DFT results

| compound | space group | case | functional | result | observed |
|---|---|---|---|---|---|
| barium chromium osmium oxide (Ba$_2$CrOsO$_6$) | P$\bar{6}$m2 | transition: Néel | r2SCAN linear response, Monte Carlo | Néel temperature by linear response 591 K | - |
| 2H-SnS$_2$ | - | - | G0W0 from r2SCAN (with r2SCAN's spin-orbit coupling added) | theoretical excess of the least direct gap over the band gap by G0W0 with spin-orbit coupling 0.40 eV | - |
| gamma-CuI | F-43m | - | vdW-DF-cx | net moment 0.00 μB/atom | - |
| europium copper arsenide (EuCuAs) | P6$_3$/mmc | - | r2SCAN | net moment 2.33 μB/atom | saturation moment per atom 2.353 μB (hexagonal BeZrSi-type, single crystal, in a saturating field, 2 K, magnetometry) |
| tantalum vanadium carbide (Ta$_3$VC$_4$) | Pm$\bar{3}$m | spin-restricted | r2SCAN | volume 10.7 Å³/atom | - |
| Y$_2$LiPS$_2$ | P$\bar{3}$m1 | - | r2SCAN+rVV10 | density 3.67 g/cm³; energy above competing phases 10 meV/atom; cohesive energy 5.38 eV/atom | - |
| InOCl | Pmmn | - | HSE06 | theoretical least direct gap 4.29 eV | - |
| rubidium copper chloride (Rb$_3$Cu$_2$Cl$_7$) | Ccce | - | HSE06 | theoretical band gap 2.68 eV | - |
| SmPb2Sn | P4/mmm | - | the free ion's multiplets | free f ion's effective moment at 300 K 1.6 μB | - |
| Sc2OsTl | P4/mmm | - | r2SCAN | density 10.19 g/cm³; energy above competing phases -46 meV/atom; cohesive energy 5.06 eV/atom; states at Fermi level 0.31 per eV per atom | - |
| cesium potassium molybdenum fluoride (Cs$_2$KMoF$_6$) | Fm$\bar{3}$m | - | r2SCAN+U | theoretical least direct gap 4.58 eV | - |
| InAlF4 | C2 | - | PBE | volume 23.3 Å³/atom | - |
| TlAsO$_3$ | Pbcm | - | PBE | energy of formation -1.08 eV/atom | - |
| U3Ir4Ge4 | Immm | - | r2SCAN | volume 19.0 Å³/atom | - |
| intermetallic LaRuRhGa$_3$ | P$\bar{6}$m2 | - | r2SCAN | energy of formation -0.66 eV/atom | - |
| manganese chromium oxide (Mn$_3$Cr$_3$O$_8$) | C2/m | - | r2SCAN+U | net moment 0.21 μB/atom | - |